At the DFT-PBE level, the Li-Sc-Ni-Al compound Li2ScNiAl2 (Cmcm) shows a volume of 17.6 Å³/atom. At the DFT-r2SCAN level, Ca2Ir3Pt6B5 (calcium iridium platinum boride) (P3m1) shows a volume of 14.8 Å³/atom. According to DFT-r2SCAN, half-Heusler TiRhSb (F-43m) has a volume of 19.0 Å³/atom. At the r2SCAN+D4 level, Bi2AlS2Br5 (P-1) shows a volume of 33.5 Å³/atom. According to DFT-r2SCAN, Fe2O(AsO4) (I41/amd) has a volume of 12.1 Å³/atom. At the DFT-r2SCAN level, AgF2 (I41/a) shows a volume of 21.0 Å³/atom. As measured, AgF2 (Pbca) has a volume of 13.59 Å³/atom (diffraction). According to r2SCAN+rVV10, Nd2Mg3Te5 (neodymium magnesium telluride) (P-3m1) has a volume of 28.5 Å³/atom. According to r2SCAN+rVV10, NaCuPdBr6 (sodium copper palladium bromide) (R3) has a volume of 25.2 Å³/atom. According to DFT-r2SCAN, PbCuScS3 (Cmcm) has a volume of 20.0 Å³/atom. According to DFT-r2SCAN, Sr2CuF6 (Cmce) has a volume of 14.9 Å³/atom. As measured, it has a volume of 14.88 Å³/atom (diffraction). According to DFT-HSE06, Cu2MgS2 (copper magnesium sulfide) (P-3m1) has a volume of 15.7 Å³/atom. At the DFT-r2SCAN level, Mn6PtGe (manganese platinum germanide) (I422) shows a volume of 14.4 Å³/atom. According to DFT-r2SCAN, Ba2TaMoO6 (barium tantalum molybdenum oxide) (Cmcm) has a volume of 13.8 Å³/atom. According to r2SCAN+U, CoFeGaO4 (cobalt iron gallium oxide) (P4122) has a volume of 10.5 Å³/atom. According to DFT-r2SCAN, Cs2Ga2GeAs4 (C2/c) has a volume of 30.0 Å³/atom. At the DFT-r2SCAN level, cubic Rb2Te shows a volume of 52.1 Å³/atom. According to r2SCANh, LiAgFeF6 (lithium silver iron fluoride) (P42nm) has a volume of 12.0 Å³/atom. At the DFT-r2SCAN level, Nd3Ru4Os2P6 (neodymium ruthenium osmium phosphide) (I-4m2) shows a volume of 16.9 Å³/atom. According to DFT-r2SCAN, CuTaO3 (copper tantalum oxide) (R-3c) has a volume of 11.0 Å³/atom. According to DFT-r2SCAN, Li2MgSiO4 (I-42m) has a volume of 10.0 Å³/atom. Experimentally, Li2MgSiO4 (P21/c) has a volume of 10.51 Å³/atom (diffraction). According to r2SCAN0, MgSiF6 (Fm-3m) has a volume of 12.0 Å³/atom. According to DFT-r2SCAN, the Y-Fe-Ga compound YFeGa4 (Pmma) (spin-unpolarized) has a volume of 16.7 Å³/atom. At the DFT-PBEsol level, monoclinic HfO2 shows a volume of 11.4 Å³/atom. Measurements on it find a volume of 11.53 Å³/atom (diffraction). According to DFT-r2SCAN, RaTi2OTe2 (P4/mmm) has a volume of 24.2 Å³/atom. At the r2SCANh level, Ca2(SO3)(SO4) (P-1) shows a volume of 12.6 Å³/atom. According to r2SCAN+rVV10, Li3BN2 (C2/m) has a volume of 9.1 Å³/atom. Experiment gives Li3BN2 (P42/mnm) a volume of 9.45 Å³/atom (diffraction). At the DFT-r2SCAN level, CdFeS2 (cadmium iron sulfide) (P-4m2) shows a volume of 22.3 Å³/atom. According to r2SCAN+U+rVV10, MnRuBr6 (manganese ruthenium bromide) (R3) has a volume of 27.4 Å³/atom. According to DFT-r2SCAN, CmPt (Pm-3m) has a volume of 22.2 Å³/atom. According to r2SCAN+rVV10, PBr4Cl5 (P1) has a volume of 30.6 Å³/atom. At the DFT-PBE level, PrSiB3 (Cmmm) shows a volume of 13.2 Å³/atom. According to r2SCAN+rVV10, CuB9N9I (P3) has a volume of 11.1 Å³/atom.